crystal & space group & case & functional & volume [Å³ per atom] & lab value \\
\hline
tetragonal CsAuBr3 perovskite & I4/mmm & - & PET-OMat-S (machine-learned potential) & 37.4 & - \\
Ta3Ag & P2/m & - & PET-OMAD-S (machine-learned potential) & 17.4 & - \\
ScBa₂NbO₆ & P4/mmm & - & PET-MAD-S 1.6 (machine-learned potential) & 14.0 & - \\
HfTi2Ta3N6 & Pmm2 & -1.5% uniaxial strain along [001] & CHGNet 0.3.0 (machine-learned potential) & 10.5 & - \\
Ta₃WS₈ & Imm2 & - & PBE+D3(BJ) & 18.1 & - \\
antifluorite magnesium stannide & - & - & PBEsol & 25.5 & volume 25.80 Å³/atom (diffraction) \\
Al₅P₃As₂ & R3m & - & LDA & 20.9 & - \\
ZrTiSi₂ & Cmmm & - & r²SCAN & 16.3 & - \\
ilmenite-type nickel(II) titanate & - & -1.2% (0001) biaxial strain & PBE & 10.1 & unstrained NiTiO3 (R-3): volume 10.11 Å³/atom (diffraction) \\
Ni₄AuCuSn₂ & R3̄m & +4.5% (0001) biaxial strain & PET-OMat-S (machine-learned potential) & 14.9 & - \\
hcp platinum & P6₃/mmc & - & MS2 & 15.0 & Pt (Fm-3m): volume 15.09 Å³/atom (diffraction) \\
LiSrTiH₆ & F4̄3m & uniaxial strain ε = -1% along [111] & PET-OMat-S+D3(BJ) (machine-learned potential) & 12.0 & - \\
D022 vanadium trialuminide & I4/mmm & +2.4% (001) biaxial strain & LDA & 14.6 & - \\
In₂TeSe & P6̄m2 & - & r2SCAN+D3(BJ) & 32.8 & - \\
Ba₂HgB₂O₆ & R3̄m & - & PBE & 14.7 & - \\
BiVAs₂Cl₂ & Pm & - & PBE+D3(BJ) & 23.7 & - \\